DFT results

r2SCAN fit to orders gives monoclinic NiMgO2 (space group C2/m, monoclinic) (transition: Curie) a Weiss temperature θ from a fit to spin-configuration energies of -248 K. DFT-r2SCAN predicts that tetragonal PbLiNa2 (space group P4/nmm, tetragonal) has a magnetic moment per atom of 0.0 μB per atom. r2SCAN+rVV10 predicts that rhombohedral CaLiI3 (space group R3c, rhombohedral) has an average volume per atom of 35 Å^3/atom. r2SCAN+rVV10 gives orthorhombic Mn2CuTlTe4 (space group Cmcm, orthorhombic) a largest site-resolved magnetic moment of 4.24 Bohr magnetons, a saturation magnetic polarisation Js of 0.45 T, a modulus of the electron spin polarization P(EF) of 73 % and an energetic preference for ferromagnetism over the lowest-lying alternative ordering of 16 meV per magnetic atom. DFT-r2SCAN gives ThFeP2 (space group Cccm) a calculated density of 7.83 g/cm^3, a cohesive energy of 5.27 eV atom⁻¹ and a D(EF) of 0.371 per eV per atom. r2SCAN+U+rVV10 gives trigonal VCl2 (vanadous chloride) (space group P-31c, trigonal) a calculated density of 3.17 g/cm^3 and an E_hull (compound itself excluded from the hull) of 46 meV per atom. Experiment gives VCl2 (P-3m1) a density of 3.09 g/cm³ (293 K). DFT-r2SCAN gives tetragonal Al2Au2Tb (space group P4/nmm, tetragonal) a calculated density of 10.37 g/cm^3, an E_hull (compound itself excluded from the hull) of -41 meV per atom and a D(EF) of 0.43 per eV per atom. DFT-r2SCAN gives Hf4CoNi (space group I422) (no spin) an average volume per atom of 18 Å^3/atom. r2SCAN+rVV10 gives hexagonal TaCuS2 (space group P6_3mc, hexagonal) a magnetic moment per atom of 0.0 μB per atom. DFT-PBE gives monoclinic VBO3 (vanadium(III) borate) (space group C2/c, monoclinic) a largest site-resolved magnetic moment of 1.45 Bohr magnetons, a saturation magnetic polarisation Js of 0.00 T and an energetic preference for ferromagnetism over the lowest-lying alternative ordering of -17 meV per magnetic atom. In experiments on VBO3 (R-3c), the net moment is 0.362 μB/atom (from static magnetisation). DFT-r2SCAN gives cubic La2Ba2As3 (space group I2_13, cubic) a magnetic moment per atom of 0.1 μB per atom. DFT-r2SCAN gives RbTaO3 (space group R3m) an E_form of -2.8 eV atom⁻¹. DFT-r2SCAN gives PuNi (space group Fd-3m) a calculated density of 16.43 g/cm^3, a cohesive energy of 4.13 eV atom⁻¹ and a D(EF) of 1.39 per eV per atom. As measured, PuNi (TlI type, Cmcm) has a density of 12.9 g/cm³ (X-ray). DFT-r2SCAN gives tetragonal MoScO4 (space group I4_1/a, tetragonal) an average volume per atom of 11 Å^3/atom. DFT-r2SCAN predicts that Sr3TeS2 (space group P63/mmc) has a magnetic moment per atom of 0.0 μB per atom. DFT-HSE06 predicts that Ba2LaNbO6 (space group P21/c) has a computed direct gap Eg^dir of 4.72 eV, a calculated density of 6.23 g/cm^3 and an E_hull (compound itself excluded from the hull) of 3 meV per atom. DFT-HSE06 predicts that hexagonal HgBaO2 (space group P6_3/mmc, hexagonal) has a computed direct gap Eg^dir of 3.98 eV. r2SCAN+U+rVV10 gives tetragonal Co2PO4F (space group I4_1/amd, tetragonal) an E_form of -2.1 eV atom⁻¹. DFT-PBE gives monoclinic Os3WTi2Si3 (space group Cm, monoclinic) a magnetic moment per atom of 0.0 μB per atom. r2SCAN+rVV10 predicts that trigonal Si6C8N3F15 (space group P-3, trigonal) has a compression modulus of 56 GPa. r2SCAN+rVV10 predicts that Gd5CuBi3 (space group P63/mcm) has an average volume per atom of 27 Å^3/atom. DFT-HSE06 predicts that tetragonal NaSi2BO6 (space group I-4, tetragonal) has a computed direct gap Eg^dir of 6.37 eV. DFT-r2SCAN gives GdCuSi (space group P-6m2) a magnetic moment per atom of 2.5 μB per atom. In the lab, GdCuSi (AlB2 type, P6/mmm) shows a saturation moment per atom of 2.3 μB. r2SCAN+U gives FeB2O3F2 (space group C2) an E_form of -2.5 eV atom⁻¹.